First-principles data

According to PBE, Pt4CuAl10 [I4/mmm] (+1.2% axial strain in the [110] direction) has a unit cell dimension a of 4.190 Å, a c lattice constant of 29.57 Å, a crystallographic density D_x of 7.124 g/cm3, a mean nearest-neighbor separation of 2.559 Å, a shortest Pt nearest-neighbour distance of 2.566 Å and a longest Pt bond length in the first coordination shell of 2.577 Å. According to PBE, ordered Mg0.5Cd0.25Zn0.25O [R3m] (at a pressure of 1.5 GPa) has a unit cell dimension a of 3.092 Å, a c lattice constant of 30.80 Å, a crystallographic density D_x of 5.673 g/cm3, a mean nearest-neighbor separation of 2.166 Å, a shortest O nearest-neighbour distance of 2.124 Å and a longest O bond length in the first coordination shell of 2.354 Å. According to PBEsol, ordered HgS0.25Se0.25Te0.5 [P3m1] has a ΔE_f of -0.17 eV per atom. At the SevenNet-0 (machine-learned potential) level, Bi3AlO6 [R3] shows a ΔE_f of -1.60 eV per atom. According to r2SCAN, LaAuSb2 [P4/nmm] has a density of states N(E) averaged over approximately E_F ± 0.2 eV of 0.280 states/eV per atom. According to PBEsol, Ba3ZrRu2O9 [P6_3/mmc] ((0001) plane strained biaxially by -3.6%) has a unit cell dimension a of 5.552 Å, a c lattice constant of 14.63 Å, a crystallographic density D_x of 7.225 g/cm3, a mean nearest-neighbor separation of 2.135 Å, a shortest O nearest-neighbour distance of 1.959 Å and a longest O bond length in the first coordination shell of 2.053 Å. In the lab, unstrained Ba3ZrRu2O9 (P63/mmc) shows a = 5.783, c = 14.251 Å (diffraction). According to PBEsol, ordered Sn0.25Si0.25Ge0.5 [P3m1] (remark: doubtful: it includes the strain energy of another functional's geometry) has a ΔE_f of 0.09 eV per atom. According to PBEsol, Ti2InC [P6_3/mmc] (+2.25% axial strain in the [11-20] direction) has a c lattice constant of 13.97 Å, a crystallographic density D_x of 6.210 g/cm3, a mean nearest-neighbor separation of 2.325 Å, a shortest Ti nearest-neighbour distance of 2.100 Å, a longest Ti bond length in the first coordination shell of 2.127 Å and an average transverse strain of -0.422 %. In experiments on unstrained Ti2InC (MAX phase, P63/mmc), a = 3.13, c = 14.06 Å. In experiments on unstrained Ti2InC (P63/mmc), the density is 6.19 g/cm³ (X-ray diffraction). At the LDA level, c-boron nitride shows a calculated smallest valence-to-conduction band gap at the same k-point of 8.820 eV. When BN (hexagonal (h-BN), P63/mmc) is measured, the smallest direct gap is 6.4 eV (film, 300 K, photocurrent spectroscopy). According to PBE, TaCu [R-3m] has a density of states N(E) averaged over approximately E_F ± 0.2 eV of 0.776 states/eV per atom. According to PBE+D3(BJ), V3ReS4Se4 [P3m1] (at a pressure of 4 GPa) has a unit cell dimension a of 3.158 Å, a c lattice constant of 23.05 Å, a crystallographic density D_x of 6.532 g/cm3, a mean nearest-neighbor separation of 2.390 Å and an average distance from the V site to its 6 nearest neighbors of 2.387 Å. At the PBE+U level, MnVP2O8 [P2_1/m] shows a unit cell dimension a of 4.947 Å, a unit-cell parameter b of 6.035 Å, a c lattice constant of 10.05 Å and a conventional unit cell angle β of 90.80 °. At the PBE+D3(BJ) level, In2PAs [R3m] (+1.2% biaxial strain in the (0001) plane) shows a mean atomic volume of 27.7 A^3/atom. According to PBE, W3Mn3Pt2 [P-6m2] has a density of states N(E) averaged over approximately E_F ± 0.2 eV of 0.933 states/eV per atom. At the EAM (force field) level, bcc tungsten shows a G_VRH of 158.5 GPa, a Young's modulus (Voigt–Reuss–Hill average) of 406.0 GPa, a C11 of 514.8 GPa, a C12 of 204.8 GPa, a C44 of 160.9 GPa and a ν_H of 0.280. As measured, it has a shear modulus of 150 GPa (approximate), a Young's modulus of 407 GPa (bcc, 298 K), a C11 of 502 GPa (single crystal, 298 K), a C12 of 198 GPa (cubic, single crystal, 293 K), a C44 of 153 GPa (single crystal) and a Poisson's ratio of 0.28 (polycrystal, 295 K). According to PET-OMat-S (machine-learned potential), PtNiCu2 [C2/m] (at a pressure of 3 GPa) (remark: without LO-TO splitting) has a highest-frequency Γ mode without LO–TO splitting of 261 cm⁻¹. At the EAM (force field) level, Au [Fm-3m] shows a mean atomic volume of 17.9 A^3/atom. Experimentally, it has a volume of 16.96 Å³/atom (diffraction). At the WC level, HfSi2O6 [C222] ((100) plane strained biaxially by -0.8%) shows a calculated E_gap of 5.18 eV. At the PBE+D3(BJ) level, 1T-niobium ditelluride [P-3m1] shows a bulk modulus of 48 GPa. At the PBE level, YNi2Ga2C [I4/mmm] shows a density of states N(E) averaged over approximately E_F ± 0.2 eV of 0.460 states/eV per atom, a direction-averaged ω_p of 3.971 eV, an in-plane Drude plasma frequency of 3.838 eV, a Drude plasma frequency for light polarized along c of 4.224 eV, a mean ρ_0 × λ over crystal directions of 14.20 10⁻¹⁶ Ω m² and a basal-plane resistivity scaling figure of merit (ρ_0λ) of 15.83 10⁻¹⁶ Ω m². At the GLLB-SC level, In2GaYN4 [Pm] (at a pressure of 6 GPa) shows a calculated smallest valence-to-conduction band gap at the same k-point of 1.848 eV. At the PBEsol level, sodium trisulfide [Cmc2_1] (remark: doubtful) shows a conduction-band effective mass of 0.52 mₑ. According to r2SCAN, Fe2Co4InPb [R-3m] has a largest local spin magnetic moment μ_spin of 3.090 Bohr magnetons. According to r2SCAN, YAlO3 [Imma] has a softest optical mode frequency at q = 0 (negative if unstable) of 103.2 cm⁻¹.